DFT results

r2SCAN+D3(BJ) gives LiH3O2 [C2/m, No. 12] (-0.75% equibiaxial strain in (001)) (remark: doubtful) a hole eff. mass (directional harmonic avg.) of 3.096 m_0.

DFT-r2SCAN predicts that MnNbZn4 [F-43m, No. 216] has a mass density of 7.724 g/cm^3, a mean nearest-neighbor separation of 2.637 angstrom, an a-axis length of 7.061 angstrom and a mean bond length between the Mn site and its 16 nearest neighbours of 2.959 angstrom.

DFT-PBEsol predicts that Fe6Co2PdNi [P4mm, No. 99] has a formation energy per atom of 0.0 eV/atom.

DFT-PBEsol gives Mo6Al7 [R-3m, No. 166] a lowest Γ-point phonon frequency excluding acoustic modes (imaginary reported as negative) of 109.1 cm-1.

DFT-HSE06 predicts that InI [Fm-3m] (on the lattice of InAt) has a calculated minimum direct energy gap of 2.001 eV.

GW (G₀W₀@HSE06) gives Li2MoSe4 [Fd-3m, No. 227] a calculated electronic band gap of 1.4 eV.

PET-OMat-S (machine-learned potential) gives Sc2IrNi2Pt [P1, No. 1] a cell volume per atom of 15 Å³/atom.

DSH predicts that HgO [P3221, No. 154] (+1.5% equibiaxial strain in (10-10)) has a calculated electronic band gap of 3.3 eV. In experiments on unstrained HgO (Pnma), the band gap is 2.2 eV.

rVV10 predicts that C6H6N2O2Te [P-1] (+2% biaxial strain in the (001) plane) has a cell volume per atom of 12 Å³/atom.

MACE-MPA-0 (machine-learned potential) gives ZrW3CrN5 [R3m, No. 160] (remark: without LO-TO splitting) a highest Γ-point phonon frequency of 556 cm-1.

HSE06+D3(BJ) predicts that C4H8N2OS [P21/c, No. 14] (4 GPa) has a calculated electronic band gap of 3.9 eV.

DFT-HSE06 predicts that Y5FeAg4 [P4/mmm] has an average DOS within approximately ±0.2 eV of the Fermi level of 0.478 states/eV per atom, a spin polarization near the Fermi level of 9.55 % and a largest single-site spin moment (m_max) of 3.438 μ_B.

DFT-r2SCAN gives Sc3Hf2N4 [R-3m, No. 166] a formation energy per atom of -1.9 eV/atom.

DFT-r2SCAN predicts that La2YLuO6 [Pm, No. 6] (remark: doubtful: it includes the strain energy of another functional's geometry) has a formation energy per atom of -3.8 eV/atom.

DFT-r2SCAN gives YSc4N5 [R-3m, No. 166] ([1-100] axis strained uniaxially by -1%) a strain averaged over the two transverse directions of 0.200 %.

DFT-PBEsol gives Ti3Cu4 [I4/mmm, No. 139] ([110] axis strained uniaxially by +0.75%) a cell volume per atom of 13 Å³/atom. In the lab, unstrained Ti3Cu4 (I4/mmm) shows a volume of 13.86 Å³/atom (diffraction).

DFT-HSE06 predicts that CV2 [Pbcn] (at 2.5 GPa) has a calculated electronic band gap of 0.0 eV. As measured, VC0.5 (alloy, orthorhombic, Pbcn) at ambient pressure has a band gap of 0 eV (a metal, no gap).

MS1 gives Ti5Co3 [P4/mmm, No. 123] a calculated electronic band gap of 0.0 eV.

DFT-r2SCAN predicts that Ag3In [I4/mmm] (+1.6% uniaxial strain along [001], other dimensions held) has a mean nearest-neighbor separation of 2.977 angstrom, a shortest In–neighbor distance in the first coordination shell of 2.977 angstrom and a longest In bond length in the first coordination shell of 2.978 angstrom.

DFT-PBEsol gives Zn3P2O8 [P-1, No. 2] an isotropic shear modulus μ (Hill approximation) of 37.34 GPa, a Hill-averaged Young's modulus of 97.05 GPa, a ν_VRH of 0.300, a longitudinal sound speed in the polycrystalline material of 5.452 km s⁻¹ and a vt (polycrystal) of 2.916 km s⁻¹.

DFT-PBEsol gives tetragonal WO3 [P4/ncc, No. 130] ([001] axis strained uniaxially by +0.75%) a 50th-percentile optical transition energy of 4.457 eV and a uniaxial normal stress (compression negative) of 1.425 GPa.

v2-sregTM predicts that Mn2C [Pnnm, No. 58] has a calculated electronic band gap of 0.0 eV.

DFT-PBEsol predicts that MnGe4S5 [I4, No. 79] (AFM, alternating (110) planes) has a largest single-site spin moment (m_max) of 4.194 μ_B.

vdW-DF-cx gives Cd2GeSe4 [I-42m, No. 121] a hole eff. mass (directional harmonic avg.) of 0.750 m_0.